DFT results

PBEsol predicts that BiSbO<sub>4</sub> [#88] has an atomic volume of 13 Å3/atom. Measurements on BiSbO4 (C2/c) find a volume of 12.86 Å³/atom (293 K, diffraction).

PBEsol predicts that SnSrO<sub>3</sub> [#74] (remark: without LO-TO splitting) has an ω<sub>max</sub>(Γ) of 729 cm-1.

PBEsol predicts that LaY3In4O12 [Pm] has a bulk modulus B of 156 GPa.

PBEsol gives SnNiSc [#186] a lowest zone-center optical phonon frequency (negative if imaginary) of 102.7 cm-1, an e-ph resistivity at 300 K (I ∥ ab) of 45.38 uOhm cm, a phonon-limited resistivity along the c axis at 300 K of 37.83 uOhm cm, a λ<sub>ep</sub> of 0.728 and an electron mean free path at 300 K of 3.763 nm.

HSE06 gives Sn<sub>2</sub>InAg [#25] (remark: doubtful: it relaxed to a cell whose proportions differ from the given one's by over 8%) a lowest zone-center optical phonon frequency (negative if imaginary) of 39.82 cm-1.

HSE06 gives fluorite-type NiSi<sub>2</sub> (-0.75% biaxial strain in the (110) plane) a lowest zone-center optical phonon frequency (negative if imaginary) of 309.3 cm-1.

LDA gives ZrPt5 [Cmmm] a density of states within about 0.2 eV of the Fermi energy of 0.758 states/eV per atom.

PBEsol predicts that AgCd<sub>3</sub>Ba<sub>2</sub>Ge<sub>4</sub> [#21] (remark: doubtful) has a density of states within about 0.2 eV of the Fermi energy of 0.196 states/eV per atom.

HSE06 predicts that MnLaSbO<sub>6</sub> [#149] (-2% biaxial strain in the (10-10) plane) has a largest local spin magnetic moment μ<sub>spin</sub> of 2.736 μB, a strain energy per atom of 8.207 meV atom⁻¹ and a ⟨σ<sub>∥</sub>⟩ (tension positive) of -5.063 GPa.

PBEsol predicts that TiNbSi [#139] (on the lattice of HfTiSi) has a density of states within about 0.2 eV of the Fermi energy of 0.735 states/eV per atom.

TASK predicts that ordered CaHf<sub>0.5</sub>Zr<sub>0.5</sub>Sb<sub>0.5</sub>P<sub>1.5</sub> [#6] has a density of states within about 0.2 eV of the Fermi energy of 0.092 states/eV per atom.

CAM-B3LYP+SOC predicts that ordered GeS<sub>0.2</sub>Se<sub>0.4</sub>Te<sub>0.4</sub> [#107] has a calculated direct band gap of 2.891 eV.